Calculated properties

Task: estimate the r2SCAN result for a (103)-oriented surface of BaGe3Ir (I4mm).
Answer: surface energy 0.95 J/m2

Task: estimate the r2SCAN result for Nb13O44Ru4 (I-4).
Answer: site magnetic moment (max.) 0.77 μ_B, magnetization 0.00 T, absolute value of the spin polarization at EF 0.00 % and magnetic energy difference ΔE = E_other − EFM (lowest-energy other order) -25 meV per magnetic atom

Task: estimate the r2SCAN+rVV10 result for CuO6SbTi2 (Pbca).
Answer: net spin moment 0.00 μB per atom

Q: What does HSE06 give for Lu6MgO12Sn (R-3)?
A: The formation energy per atom is -3.25 eV per atom.

Q: What does r2SCAN+U give for CrFeO8V2 (P1)?
A: The E(lowest collinear) − E(spin spiral) is 1.4 meV per magnetic atom, the spin-spiral rotation angle per unit length is 254 ° per nm, the real-space periodicity of the spiral magnetic order is 14 Å and the angular deviation δθ from collinearity for the nearest twisted spin pair in the magnetic spiral is 72 degrees.

Q: What does r2SCAN+U give for a (11-20)-oriented surface of Fe6In4MnO18Sn (P312)?
A: The surface energy is 1.20 J/m2.

Task: estimate the r2SCAN result for Mg4PS4Sc (Cm).
Answer: net spin moment 0.00 μB per atom

Q: What does PBEsol give for AlB2-type chromium diboride?
A: The site magnetic moment (max.) is 1.02 μ_B, the magnetization is 0.00 T, the absolute value of the spin polarization at EF is 0.00 % and the magnetic energy difference ΔE = E_other − EFM (lowest-energy other order) is -31 meV per magnetic atom.
As measured, CrB2 (P6/mmm) has an ordered moment of 0.5 μB (for Cr, in a cycloidal order, by neutron scattering, on a very thin sample).

Task: estimate the r2SCAN result for As6Ba4BiMn6Sb (P4mm).
Answer: site magnetic moment (max.) 3.96 μ_B, magnetization 0.00 T, absolute value of the spin polarization at EF 0.00 % and magnetic energy difference ΔE = E_other − EFM (lowest-energy other order) -408 meV per magnetic atom

Task: estimate the r2SCAN+U result for Cu4O21Sr7Tc6 (P-1).
Answer: ρ 6.16 g/cm^3 and energy relative to the most stable decomposition products 34 meV/atom

Q: What does r2SCAN give for Bi2Ca2ClO12P3 (P1)?
A: The compression modulus is 64 GPa.

Task: estimate the r2SCAN+U result for CaF6Mn2 (Immm).
Answer: ρ 4.01 g/cm^3 and energy relative to the most stable decomposition products 28 meV/atom

Task: estimate the r2SCAN result for a (310)-oriented surface of Pa2Si2Zn (P4/mbm).
Answer: surface energy 1.42 J/m2

Task: estimate the r2SCAN result for Mn2PdZn3 (P4/mmm).
Answer: ρ 8.08 g/cm^3, energy relative to the most stable decomposition products 14 meV/atom, cohesive energy (E_coh) 2.76 eV per atom and N(EF) 0.39 per eV per atom

Q: What does r2SCAN+rVV10 give for Mo5P3 (Pmmn)?
A: The ρ is 8.11 g/cm^3, the energy relative to the most stable decomposition products is 71 meV/atom, the cohesive energy (E_coh) is 5.56 eV per atom and the N(EF) is 0.48 per eV per atom.

Task: estimate the r2SCAN+rVV10 result for ordered CdTe0.8Se0.2 (P3m1).
Answer: net spin moment 0.00 μB per atom